[DFT-PBEsol] FeCo4Pt5 (space group No. 47): mean atomic volume = 13.0 Å³/atom
[DFT-r2SCAN] vanadium(III) oxyfluoride (VOF) (space group No. 92): mean atomic volume = 10.9 Å³/atom
[DFT-PBEsol] Ag7Mn (space group No. 2): mean atomic volume = 16.4 Å³/atom
[PET-MAD-S 1.6 (machine-learned potential)] Mg3Hf2TaN6 (space group No. 12): mean atomic volume = 10.9 Å³/atom
[DFT-PBEsol] Fe4Pt3CuNi (space group No. 8): mean atomic volume = 12.7 Å³/atom
[MACE-MPA-0 (machine-learned potential)] CdZnSSe (space group No. 6): mean atomic volume = 24.9 Å³/atom
[DFT-PBEsol] Zr2PdZn2 (space group No. 127): mean atomic volume = 17.3 Å³/atom
[DFT-r2SCAN] A15 Cr3Rh: mean atomic volume = 12.1 Å³/atom
[EAM (force field)] ZrTi5 (space group No. 189): mean atomic volume = 18.6 Å³/atom
[r2SCAN+D3(BJ)] Li2PdI6 (space group No. 162): mean atomic volume = 32.5 Å³/atom
[DFT-r2SCAN] K4Cu2SbBi (space group Amm2): mean atomic volume = 33.3 Å³/atom
[DFT-r2SCAN] orthorhombic calcium zirconium trioxide (space group No. 62): mean atomic volume = 12.9 Å³/atom; vs experiment: volume 12.87 Å³/atom (diffraction)
[DFT-PBEsol] Na2MgSnSe4 (space group No. 82): mean atomic volume = 28.7 Å³/atom
[SevenNet-l3i5 (machine-learned potential)] La3Ag2NiGa2Sn (space group No. 38): mean atomic volume = 24.1 Å³/atom
[Stillinger-Weber (force field)] HgZn4S2Te3 (space group No. 8): mean atomic volume = 25.8 Å³/atom
[DFT-PBEsol] CsRb3Ni2Bi4 (space group No. 38): mean atomic volume = 35.4 Å³/atom
[DFT-PBEsol] YInSe2 (space group No. 160): mean atomic volume = 27.3 Å³/atom
[PET-OMat-S (machine-learned potential)] V3Mn2Fe (space group No. 123): mean atomic volume = 11.8 Å³/atom
[DFT-PBEsol] Nb5MoN6 (space group P-31m): mean atomic volume = 10.5 Å³/atom
[DFT-PBEsol] Mn3CoSe4 (space group No. 215) (remark: not the ground state; doubtful): mean atomic volume = 22.8 Å³/atom
[DFT-HSE06] Zr2NbVO8F2 (space group Cm): mean atomic volume = 14.1 Å³/atom
[DFT-PBEsol] elpasolite K2NaCuF6 (remark: not the ground state): mean atomic volume = 14.0 Å³/atom
[PET-MAD-S 1.6 (machine-learned potential)] Y4TeSSe4 (space group No. 8): mean atomic volume = 29.2 Å³/atom
[DFT-r2SCAN] Hf4GaGeC2 (space group No. 187): mean atomic volume = 16.0 Å³/atom